Simulation summary

Q: What does SCAN give for an ultrathin sheet of WSSe (#160) (2L)?
A: The calculated band gap is 1.06 eV.
In the lab, WSSe (R3m) shows an optical gap of 1.84 eV (film, 1 layer, photoluminescence band centre).

Q: What does LAK give for the (110) face of cubic double perovskite NbYBa2O6 (12.0 Å thin film)?
A: The calculated band gap is 2.68 eV.
As measured, bulk NbYBa2O6 (Fm-3m) has a band gap of 3.8 eV (powder, diffuse reflectance).

Task: estimate the rVV10 result for TiSi (Cmmm).
Answer: calculated band gap 0.00 eV
In the lab, TiSi (Pnma) shows a band gap of 0 eV (metallic, no gap).

Task: estimate the HSE06@PBE result for MoSnCdO6 (#149).
Answer: calculated band gap 3.53 eV